crystal; symmetry; case; functional; result; expt.
hexagonal NiO; P6_3/mmc, hexagonal; transition: Néel; r²SCAN+U fit to orders; "Curie-Weiss temperature from energy mapping -351 K; spin-wave bandwidth (total-energy mapping method) 114 meV; spin-wave velocity vsw from exchange constants fitted to different magnetic orders 36.6 km/s"; NiO (Fm-3m): Curie-Weiss temperature -1310 K, highest magnon energy 117 meV (roughly, at 78 K, by inelastic neutron scattering, on a crystal with four domains)
Tl2MnCl6; I-4; transition: Néel; r²SCAN+U fit to orders; "Curie-Weiss temperature from energy mapping -168 K; spin-wave bandwidth (total-energy mapping method) 12 meV; spin-wave velocity vsw from exchange constants fitted to different magnetic orders 9.2 km/s"; -
MnF2; P-31m; transition: Curie; r²SCAN+U fit to orders; "Curie-Weiss temperature from energy mapping -80 K; spin-wave bandwidth (total-energy mapping method) 12 meV; spin stiffness D (fit to magnetic orderings) 62 meV Å²"; MnF2 (P42/mnm): Curie-Weiss temperature -97 K (fitted from 200 to 300 K, from the magnetic susceptibility)